First-principles data

Pd3PtSe8 (R-3) by r2SCAN meta-GGA → average volume per atom 20.2 Å^3/atom
VPd11 (Cmmm) by r2SCAN meta-GGA → average volume per atom 14.7 Å^3/atom
titanium orthosilicate (P2_1/c) by r2SCAN meta-GGA → average volume per atom 9.0 Å^3/atom
tungsten digermanide (Fmmm) by PET-OMAD-S (machine-learned potential) → average volume per atom 14.9 Å^3/atom
VAl2Fe (Fmmm) by MACE-MPA-0 (machine-learned potential) → average volume per atom 13.3 Å^3/atom
CaAg2SiSe4 (I222) by DFT (PBEsol) → average volume per atom 23.4 Å^3/atom
Sr2GeSe4 (Ama2) by DFT (PBEsol) → average volume per atom 28.3 Å^3/atom; vs experiment: volume 28.70 Å³/atom (diffraction)
Ti3FeCo2 (P4/mmm) by PET-OMat-S (machine-learned potential) → average volume per atom 13.1 Å^3/atom
In4AlPSb4 (I-4m2) by PET-OMat-S (machine-learned potential) → average volume per atom 33.1 Å^3/atom
Ba2SrLa4O9 (R3) by r2SCAN meta-GGA → average volume per atom 19.3 Å^3/atom
KRb3Na2Ir2Br12 (Cm) by PET-MAD-S 1.6 (machine-learned potential) → average volume per atom 32.9 Å^3/atom
MgZnSiGeP4 (I-4) by r2SCAN meta-GGA → average volume per atom 20.5 Å^3/atom